α-cadmium sulphate by PET-MAD (a learned potential that was trained on r²SCAN), at its own relaxed structure and not DFT's -> volume per atom 12 Å3/atom [experimental value: volume 12.12 Å³/atom (diffraction)]
CsCl-type ScAl by optB86b-vdW -> volume per atom 19 Å3/atom